According to DFT-PBEsol, TiO2 (titanium dioxide) (P3221) (+1.6% isotropic strain within the (0001) plane) has a lattice constant a of 5.804 Å, a lattice constant c of 6.140 Å, a density of 2.221 g/cm³, a mean distance to the nearest neighbour of 1.812 Å, a shortest distance from Ti to its first shell of neighbours of 1.812 Å and a longest distance from Ti to its first shell of neighbours of 1.812 Å. When unstrained TiO2 (tetragonal 4/mmm) is measured, the density is 4250 kg/m³ (single crystal).

At the SevenNet-l3i5 (machine-learned potential) level, Li2AgHF2 (P-3m1) (ε_biax = -2.25% in the (0001) plane, all other strains zero) shows an energy relative to the unstrained cell of 4.898 meV/atom and a mean in-plane stress, positive in tension of -3.443 GPa.

According to PBE+D3(BJ), Na3AsS4 (sodium thioarsenate) (P-421c) (+2.4% isotropic strain within the (100) plane) has a volume of 22 Å³/atom.

At the DFT-HSE06 level, rhombohedral bismuth ferrite shows a calculated band gap of 3.3 eV.

According to PBEsol+U, NaKMnF4 (I4mm) has a net magnetic moment of 0.7 μB/atom.

At the PBEsol+D3(BJ) level, Ag2Ga2Se3Te (P3m1) shows a density of states within about 0.4 eV of the Fermi level of 0.510 states/eV per atom.

At the DFT (LDA) level, Sn2Ge2SSe3 (Pm) (remark: doubtful: it includes the strain energy of another functional's geometry) shows a formation energy of -0.3 eV/atom.

At the DFT-PBEsol level, BaCaTi2O6 (P4/mmm) (-0.75% isotropic strain within the (001) plane) shows an energy relative to the unstrained cell of 1.790 meV/atom and a mean in-plane stress, positive in tension of -2.974 GPa.

At the DFT-PBEsol level, Ca3Pb (Pm-3m) (+1.6% uniaxial strain along [001]) shows a mean Fermi velocity of 2.479 10⁵ m/s, an energy relative to the unstrained cell of 1.092 meV/atom and a uniaxial stress, positive in tension of 0.734 GPa.

According to MACE-MPA-0 (machine-learned potential), IrPtCu9Al (Imm2) (-1.5% isotropic strain within the (001) plane) has a volume of 13 Å³/atom.

According to DFT-PBE, Mg3PSb (P3m1) has a mean electron effective mass of 0.25 m_e.

According to DFT-PBEsol, NbPtSi (F-43m) has a lowest optical phonon at the zone centre (negative if imaginary) of 214.2 cm⁻¹.

According to PBE+U, Cs2AgVO4 (Cmc21) has a volume of 22 Å³/atom.

At the DFT-PBE level, TaNbVN3 (P-6m2) (P-6m2 order with 14% unlike pairs) shows a density of states within about 0.4 eV of the Fermi level of 0.143 states/eV per atom.

At the DFT-PBEsol level, LaBi2 (Cmce) shows a volume of 32 Å³/atom.

According to DFT-PBE, RbYMo2O6 (P4/mmm) has a density of states at the Fermi level of 0.378 states/eV per atom.

At the DFT-PBEsol level, AgLaNCl (R3m) (+1% isotropic strain within the (0001) plane) shows a lattice constant a of 3.867 Å, a lattice constant c of 18.47 Å, a density of 6.169 g/cm³, a mean distance to the nearest neighbour of 2.593 Å, a shortest distance from Cl to its first shell of neighbours of 3.010 Å and a longest distance from Cl to its first shell of neighbours of 3.023 Å.

At the DFT-PBE level, MgSiO3 (magnesium metasilicate) (Cm) shows a volume of 11 Å³/atom. In experiments on MgSiO3 (Pbca), the volume is 10.42 Å³/atom (diffraction).

According to PBE+U, Eu2Ge5N8 (Pmn21) has a lattice constant a of 6.069 Å, a lattice constant b of 7.084 Å and a lattice constant c of 10.01 Å.

According to DFT-PBE, M'-type lutetium tantalate (remark: doubtful: it includes the strain energy of another functional's geometry) has an energy relative to the Pc structure of -26.97 meV/atom.

At the DFT (LDA) level, YSc2N3 (P4/mmm) (+0.75% biaxial strain in the (100) plane) shows a volume of 12 Å³/atom.

At the MACE-MPA-0 (machine-learned potential) level, Fe2Ni (I4/mmm) shows a volume of 12 Å³/atom.

According to DFT-PBEsol, AgAlAs2P2 (C2) (under an applied pressure of 1 GPa) has a lowest optical phonon at the zone centre (negative if imaginary) of 41.40 cm⁻¹.

According to MACE-MPA-0 (machine-learned potential), LiPt2CuO6 (R32) has a bulk modulus of 159 GPa.

At the DFT-PBEsol level, WTeO6 (P4/mmm) (under an applied pressure of 5 GPa) shows a density of states within about 0.2 eV of the Fermi level of 0.038 states/eV per atom.

According to DFT (LDA), RuFe (Pm-3m) has an elastic Debye temperature of 426.0 K.

According to rVV10, PbGeCTe (R3m) has a formation energy of 0.7 eV/atom.

At the PET-OMat-S (machine-learned potential) level, PtPdSi2 (Pmc21) shows a formation energy of -0.6 eV/atom.

At the DFT (LDA) level, orthorhombic NiGe (Pnma) (+2.4% uniaxial strain along [100], other dimensions held) shows a density of states within about 0.2 eV of the Fermi level of 0.312 states/eV per atom.

According to PBE+D3(BJ), ordered Ta0.75Nb0.25S2 (Pmm2) (+0.5% isotropic strain within the (010) plane) has a lattice constant a of 3.315 Å, a lattice constant b of 11.63 Å, a lattice constant c of 5.751 Å, a density of 6.681 g/cm³, a mean distance to the nearest neighbour of 2.467 Å and a shortest distance from Ta to its first shell of neighbours of 2.457 Å.

According to PBE+D3, CuAu-ordered AlGaAs2 (P-4m2) has a volume of 23 Å³/atom.

At the DFT (LDA) level, WNi2Al (Fm-3m) shows a calculated band gap of 0.0 eV.